Computed values

K2MnSi2O6 (C2221) / r²SCAN / net magnetic moment μ 0.45 μ_B/atom
CaFe2O4 (Pnma) / PBE+U / net magnetic moment μ 0.00 μ_B/atom
VSn3S7Se (P3m1), +1% biaxial strain in the (0001) plane / LDA / net magnetic moment μ 0.09 μ_B/atom
FeCo2Ni (R-3m) / GGA-PBE / net magnetic moment μ 1.60 μ_B/atom
rhombohedral Al7 Eu1 Zn3 (R-3c, #167) / PBE+U / net magnetic moment μ 0.65 μ_B/atom
tetragonal Co1 Fe2 Pd1 (P4/mmm, #123), strained +4.5% in shear between [100] and [001] / WC / net magnetic moment μ 1.83 μ_B/atom
orthorhombic Fe2 Mn1 Ni7 Pt2 (Pmmm, #47), under uniaxial strain of +2% in the [001] direction / GGA-PBE / net magnetic moment μ 1.20 μ_B/atom
orthorhombic B2 Eu2 Re1 (Pnma, #62) / PBE+U / net magnetic moment μ 2.89 μ_B/atom
ErGa3 (Pm-3m) / GGA-PBEsol / net magnetic moment μ 0.62 μ_B/atom
cubic elpasolite Rb2KVF6, under uniaxial strain of -1.2% in the [111] direction / GGA-PBE / net magnetic moment μ 0.20 μ_B/atom
Br6 Cu2 Re1, 2D slab / r²SCAN / net magnetic moment μ 0.33 μ_B/atom
hexagonal B1 Co4 Lu1 (P6/mmm, #191), at the lattice parameters of YCo4B / GGA-PBEsol / net magnetic moment μ 0.61 μ_B/atom [lab value: unstrained B1 Co4 Lu1 (P6/mmm): saturation moment per atom = 0.357 μB]
hexagonal Fe4 Nb1 Sc1 (P-6m2, #187), 2.5 GPa / revPBE / net magnetic moment μ 0.96 μ_B/atom [lab value: Sc0.5Nb0.5Fe2 (alloy, P63/mmc) at ambient pressure: saturation moment per atom = 0.1433 μB (4 K, magnetometry)]
FeSe (Cmme) / HSE / net magnetic moment μ 0.00 μ_B/atom
tetragonal Co3 Ni1 Ru1 (I4mm, #107) / GGA-PBEsol / net magnetic moment μ 1.28 μ_B/atom
monoclinic As2 Fe1 O10 Ti2 (P21/c, #14) / PBE+U / net magnetic moment μ 0.27 μ_B/atom